Computed values

| Crystal | Space group | System | Method | Remark | Result | lab value |
|---|---|---|---|---|---|---|
| γ′-trinickel aluminide | Pm-3m, cubic | - | WC | - | density of states N(E) averaged over approximately EF ± 0.2 eV 1.079 states/eV per atom; mean Fermi velocity ⟨vF⟩ 2.173 10⁵ m/s; spin polarisation near the Fermi level -17.59 %; largest on-site spin moment 0.148 μB | ordered moment = 0.075 μB (cubic Cu3Au type (L1_2), for Ni, magnetisation) |
| orthorhombic Pb₂IrRhN₂ | Pmmm, orthorhombic | - | HSE | - | density of states N(E) averaged over approximately EF ± 0.2 eV 0.302 states/eV per atom | - |
| monoclinic Pb₂Ge₂PAs₃ | C2, monoclinic | on the lattice of Cd2Ge2PAs3 | HSE | - | density of states N(E) averaged over approximately EF ± 0.2 eV 0.100 states/eV per atom | - |
| trigonal Cu₄SSeTe₂ | P3m1, trigonal | +1% biaxial strain in the (10-10) plane | r2SCAN+rVV10+SOC | - | density of states N(E) averaged over approximately EF ± 0.2 eV 0.721 states/eV per atom | - |
| hexagonal Hf₂ZrVN₄ | P-6m2, hexagonal | - | HSE | - | density of states N(E) averaged over approximately EF ± 0.2 eV 0.381 states/eV per atom | - |
| TiIrCoAl | F-43m | - | LDA | - | density of states N(E) averaged over approximately EF ± 0.2 eV 0.629 states/eV per atom; mean Fermi velocity ⟨vF⟩ 2.739 10⁵ m/s; spin polarisation near the Fermi level 9.69 %; largest on-site spin moment 0.711 μB | - |
| ScZrInGa | P4mm | - | OFR2 | - | density of states N(E) averaged over approximately EF ± 0.2 eV 0.931 states/eV per atom | - |
| tetragonal Fe₅Ni | P4/mmm, tetragonal | - | HISS | not the ground state | density of states N(E) averaged over approximately EF ± 0.2 eV 0.333 states/eV per atom; spin polarisation near the Fermi level -34.43 %; largest on-site spin moment 3.230 μB | - |
| trigonal Pt₃Pd₂Cu | P-3m1, trigonal | - | LDA | - | density of states N(E) averaged over approximately EF ± 0.2 eV 1.572 states/eV per atom | - |
| HfRuCuSi2 | I-4m2 | +2.25% biaxial strain in the (001) plane | HISS | - | density of states N(E) averaged over approximately EF ± 0.2 eV 0.500 states/eV per atom; E_strained − E_unstrained 11.95 meV atom⁻¹; direction-averaged in-plane stress σip (positive for tension) 5.646 GPa | - |
| orthorhombic HfTiPt₂W₂ | Imm2, orthorhombic | on the lattice of HfTiNi2W2 | TASK | - | density of states N(E) averaged over approximately EF ± 0.2 eV 0.756 states/eV per atom | - |
| TiZrVSe6 | R3 | on the lattice of TiZrSnSe6 | HSE | - | density of states N(E) averaged over approximately EF ± 0.2 eV 0.351 states/eV per atom; spin polarisation near the Fermi level 46.28 %; largest on-site spin moment 1.816 μB | - |
| TaWMoP3 | R3 | - | LAK | - | density of states N(E) averaged over approximately EF ± 0.2 eV 0.492 states/eV per atom | - |
| hcp elemental iron | - | - | TPSS | - | density of states N(E) averaged over approximately EF ± 0.2 eV 1.176 states/eV per atom; mean Fermi velocity ⟨vF⟩ 3.684 10⁵ m/s | - |
| Cu2In | C2/c | +2.4% biaxial strain in the (010) plane, other dimensions held | HSE | - | density of states N(E) averaged over approximately EF ± 0.2 eV 0.256 states/eV per atom; E_strained − E_unstrained 10.46 meV atom⁻¹; direction-averaged in-plane stress σip (positive for tension) 4.300 GPa | - |
| cubic TiNbMoPt | F-43m, cubic | - | LDA | - | density of states N(E) averaged over approximately EF ± 0.2 eV 0.992 states/eV per atom; mean Fermi velocity ⟨vF⟩ 3.226 10⁵ m/s | - |
| tetragonal Ag₂CuRu | I-4m2, tetragonal | - | HSE | - | density of states N(E) averaged over approximately EF ± 0.2 eV 0.352 states/eV per atom; spin polarisation near the Fermi level -44.83 %; largest on-site spin moment 2.081 μB | - |
| hexagonal LaCuSb | P6₃/mmc, hexagonal | - | r2SCAN+rVV10 | - | density of states N(E) averaged over approximately EF ± 0.2 eV 0.770 states/eV per atom | - |
| tetragonal PtCo₂Pd | P4mm, tetragonal | - | WC | - | density of states N(E) averaged over approximately EF ± 0.2 eV 0.988 states/eV per atom; mean Fermi velocity ⟨vF⟩ 3.699 10⁵ m/s; spin polarisation near the Fermi level -53.59 %; largest on-site spin moment 1.861 μB | - |
| HfPdNi2Ge2 | P4mm | - | HSE | - | density of states N(E) averaged over approximately EF ± 0.2 eV 0.707 states/eV per atom | - |
| hexagonal Ag₅Sn | P-62m, hexagonal | -1% biaxial strain in the (0001) plane | vdW-DF-cx | - | density of states N(E) averaged over approximately EF ± 0.2 eV 0.310 states/eV per atom | - |
| rhombohedral SrMgInZn | R3m, rhombohedral | - | AM05 | - | density of states N(E) averaged over approximately EF ± 0.2 eV 0.562 states/eV per atom; mean Fermi velocity ⟨vF⟩ 5.117 10⁵ m/s | - |
| tetragonal Ag₂CuSiTe₄ | I-42m, tetragonal | +3% uniaxial strain along [001], other dimensions held | HSE | - | density of states N(E) averaged over approximately EF ± 0.2 eV 0.419 states/eV per atom; E_strained − E_unstrained 5.195 meV atom⁻¹; uniaxial stress (+ tensile, − compressive) 1.900 GPa | - |
| tetragonal ZrRuAu₂ | P4/mmm, tetragonal | - | OFR2 | - | density of states N(E) averaged over approximately EF ± 0.2 eV 0.178 states/eV per atom; mean Fermi velocity ⟨vF⟩ 3.948 10⁵ m/s | - |
| hexagonal VNbCSn | P-6m2, hexagonal | - | LDA (VWN) | - | density of states N(E) averaged over approximately EF ± 0.2 eV 0.592 states/eV per atom | - |
| tetragonal Fe₃Co₄Ge | P4/mmm, tetragonal | at 4 GPa | LDA | - | density of states N(E) averaged over approximately EF ± 0.2 eV 0.954 states/eV per atom; spin polarisation near the Fermi level -60.17 %; largest on-site spin moment 2.740 μB | - |
| tetragonal TiAu₄ | I4/m, tetragonal | +2.4% biaxial strain in the (110) plane | HSE | doubtful: the average over energy may be far from the value at the Fermi level itself, and can even change the other way | density of states N(E) averaged over approximately EF ± 0.2 eV 0.389 states/eV per atom | - |
| tetragonal Y₂AuO₂ | I4/mmm, tetragonal | - | r2SCAN+D3(BJ) | - | density of states N(E) averaged over approximately EF ± 0.2 eV 0.172 states/eV per atom | - |
| LaCuP2 | I-4m2 | on the lattice of YCuP2 | r2SCAN-L | - | density of states N(E) averaged over approximately EF ± 0.2 eV 0.217 states/eV per atom; mean Fermi velocity ⟨vF⟩ 4.219 10⁵ m/s | - |
| tetragonal Co₄PtAl₅ | P4/mmm, tetragonal | +3.38% shear strain between [110] and [001] | MS2 | - | density of states N(E) averaged over approximately EF ± 0.2 eV 0.251 states/eV per atom | - |
| hexagonal SrCdSi | P6₃/mmc, hexagonal | on the lattice of SrZnSi | r²SCAN | - | density of states N(E) averaged over approximately EF ± 0.2 eV 0.286 states/eV per atom | - |
| tetragonal YTi₂N₃ | I4/mmm, tetragonal | - | HSE | - | density of states N(E) averaged over approximately EF ± 0.2 eV 0.282 states/eV per atom; Hill shear modulus 161.5 GPa; E_VRH 391.0 GPa; elastic stiffness constant C11 440.6 GPa; elastic stiffness constant C12 137.1 GPa; elastic stiffness constant C13 116.6 GPa | - |